First-principles data

monoclinic AlTaO<sub>4</sub> (space group C2/m), +1.5% biaxial strain in the (001) plane, other dimensions held | DFT (PBE) (remark: doubtful) | reciprocal of the direction-averaged inverse hole effective mass: 3.024 m₀
willemite-II Si<sub>3</sub>N<sub>4</sub> | DFT (LDA) | Voigt–Reuss–Hill shear modulus: 151.4 GPa | Young's modulus (Voigt–Reuss–Hill average): 381.0 GPa | relative energy E<sub>rel</sub> (reference: P63/m structure): 67.48 meV per atom [expt.: Si3N4 (P63/m): Young's modulus 310 GPa (ceramic, hot-pressed, Si3N4 > 95%); Si3N4 (phase not stated): shear modulus 126 GPa]
TaSnSe<sub>4</sub>, nanosheet | DFT (PBEsol) | lattice constant a: 3.614 Å | lattice constant b: 6.717 Å | mean nearest-neighbour distance: 2.607 Å | thickness between the outermost atoms: 3.123 Å
monoclinic ordered Ta<sub>0.5</sub>Nb<sub>0.5</sub>As<sub>0.25</sub>P<sub>0.75</sub> (space group C2) | DFT (LDA) | formation energy: -0.97 eV per atom
monoclinic Fe<sub>3</sub>Co<sub>5</sub> (space group Pm) | MACE-MPA-0 (machine-learned potential) (remark: doubtful) | formation energy: 0.02 eV per atom
Cu2Sb-type MnAlGe (space group P4/nmm), -3% uniaxial strain along [001], other dimensions held | PET-OMat-S (machine-learned potential) | energy relative to the unstrained structure: 10.42 meV per atom | tension-positive uniaxial stress: -7.694 GPa
orthorhombic BaPbHf<sub>2</sub>O<sub>6</sub> (space group Pmm2) | DFT (PBE) (remark: doubtful) | reciprocal of the direction-averaged inverse hole effective mass: 1.644 m₀
HfGeSiN4 (space group Cm) | DFT (PBEsol) (remark: doubtful) | formation energy: -0.75 eV per atom
monoclinic ordered Hf<sub>0.25</sub>Ti<sub>0.75</sub>O<sub>2</sub> (space group C2/m) | GFN1-xTB (tight binding) (remark: doubtful) | average electron effective mass: 1.30 m₀
tetragonal CoZnTe<sub>2</sub> (space group P-4m2), +1.5% biaxial strain in the (001) plane | DFT (PBEsol) | lattice constant a: 4.224 Å | lattice parameter c: 5.772 Å | D<sub>calc</sub>: 6.119 g/cc | mean nearest-neighbour distance: 2.529 Å | shortest Zn–X distance (X in the first shell): 2.621 Å | longest Zn–X distance (X = first-shell neighbor): 2.621 Å
rhombohedral BiRuSc<sub>2</sub>O<sub>6</sub> (space group R3), on the lattice of BiRuFe2O6 | DFT (PBE) | average DOS within approximately ±0.2 eV of the Fermi level: 0.431 states/eV per atom | spin polarisation near the Fermi level: -94.84 % | largest atomic spin magnetic moment: 0.751 μ_B
Zr2TiTaSi8 (space group P2), +1.12% shear strain between [100] and [010] | DFT (PBEsol) | average DOS within approximately ±0.4 eV of the Fermi level: 0.258 states/eV per atom | energy relative to the unstrained structure: 0.525 meV per atom | shearing stress (τ): 0.996 GPa
BaSr2Ta3O9 (space group P4/mmm) | DFT (PBE) | D<sub>calc</sub>: 8.105 g/cc | mean nearest-neighbour distance: 2.204 Å | lattice constant a: 4.081 Å | lattice parameter c: 12.30 Å | Ta-site bond length averaged over the 6 nearest neighbours: 2.043 Å
orthorhombic SrSi<sub>6</sub>N<sub>8</sub> (space group Imm2) | DFT (PBEsol) (remark: doubtful) | reciprocal of the direction-averaged inverse hole effective mass: 1.530 m₀
trigonal HfNb<sub>2</sub>CN<sub>2</sub> (space group P3m1) | DFT (LDA) | average DOS within approximately ±0.2 eV of the Fermi level: 0.406 states/eV per atom
MoReSSe3 (space group P3m1) | DFT (LDA) | average DOS within approximately ±0.2 eV of the Fermi level: 0.546 states/eV per atom
hexagonal TiReSi (space group P-62m), +3% uniaxial strain along [0001], other dimensions held | optB88-vdW | average DOS within approximately ±0.2 eV of the Fermi level: 0.271 states/eV per atom | energy relative to the unstrained structure: 12.38 meV per atom | tension-positive uniaxial stress: 8.833 GPa
CaCdPI (space group Pmm2), at 1 GPa | PBE+D3(BJ) | atomic volume: 34.2 A^3/atom
orthorhombic SrZrNi<sub>2</sub>Ga<sub>2</sub> (space group Imm2), at 0.5 GPa | optB88-vdW | average DOS within approximately ±0.2 eV of the Fermi level: 0.740 states/eV per atom
monoclinic ordered InP<sub>0.25</sub>As<sub>0.25</sub>Sb<sub>0.5</sub> (space group Cm), +1% biaxial strain in the (001) plane | DFT (PBEsol) (remark: doubtful) | average DOS within approximately ±0.2 eV of the Fermi level: 0.038 states/eV per atom
tetragonal CaPd<sub>2</sub>PAs (space group P4mm) | DFT (PBE) | average DOS within approximately ±0.2 eV of the Fermi level: 0.382 states/eV per atom
tetragonal SrCdSi<sub>3</sub> (space group I4mm) | DFT (PBE) | formation energy: -0.08 eV per atom
monoclinic HfSnSi<sub>2</sub>O<sub>8</sub> (space group Pm) | DFT (LDA) (remark: doubtful: it includes the strain energy of another functional's geometry) | formation energy: -2.90 eV per atom
Hf2VRu3Si3 (space group Amm2) | DFT (PBEsol) | computed E<sub>gap</sub>: 0.00 eV
CdSiN2 (space group R3m), +0.5% biaxial strain in the (0001) plane | DFT (PBEsol) | lowest optical-branch frequency at the BZ center (negative for an imaginary mode): 115.9 cm-1
ScAl2P3 (space group P-6m2) | MS2 | average DOS within approximately ±0.2 eV of the Fermi level: 0.145 states/eV per atom
cubic FeMn (space group Pm-3m) | rev-vdW-DF2 | atomic volume: 10.8 A^3/atom
monoclinic Mn<sub>2</sub>Fe<sub>2</sub>Co (space group Cm), +1.2% biaxial strain in the (001) plane | DFT (PBEsol) (remark: doubtful) | longest Fe–X distance (X = first-shell neighbor): 2.472 Å | lattice strain perpendicular to the (001) planes: -0.683 %
ScTaInC (space group P63mc) | DFT (PBE) (remark: doubtful: it includes the strain energy of another functional's geometry) | formation energy: -0.58 eV per atom
zinc-blende GaAs (space group F-43m) | DFT (LDA) | atomic volume: 22.2 A^3/atom [expt.: volume 22.59 Å³/atom (diffraction)]
beta-Mo<sub>2</sub>N, +2.4% biaxial strain in the (001) plane | DFT (LDA) | average DOS within approximately ±0.2 eV of the Fermi level: 0.668 states/eV per atom
cubic Li<sub>4</sub>FeF<sub>7</sub> (space group F-43m) | DFT (PBE) | Voigt–Reuss–Hill shear modulus: 16.87 GPa | Young's modulus (Voigt–Reuss–Hill average): 45.91 GPa | C11: 66.92 GPa | C12: 49.06 GPa | C44: 25.78 GPa | largest atomic spin magnetic moment: 4.188 μ_B